MgSe2 (P63/mmc) | rev-vdW-DF2 (remark: doubtful: the cell's symmetry or starting geometry may have kept it from a lower structure) | V/N 23 Å3/atom
AuPd<sub>2</sub>AgSn<sub>2</sub> (P3m1) | AM05 | V/N 18 Å3/atom
Sr<sub>2</sub>CuAuIn<sub>4</sub> (Amm2) | r²SCAN | V/N 25 Å3/atom
Na2Bi2O2SSe (Cmm2), Cmm2 order | SevenNet-0 (machine-learned potential) | V/N 20 Å3/atom
LiZn<sub>2</sub>AlSe<sub>4</sub> (I-4) | HSE06 | V/N 23 Å3/atom
ZnTe (Pnma), at 0.5 GPa | r²SCAN | V/N 30 Å3/atom; vs measured: ZnTe (F-43m) at ambient pressure: volume = 28.08 Å³/atom (diffraction)
TiNb2Si2 (P4/mbm), -1.5% biaxial strain in the (001) plane | r²SCAN | V/N 15 Å3/atom
Ni<sub>5</sub>PbAs (P4/mmm) | HISS | V/N 13 Å3/atom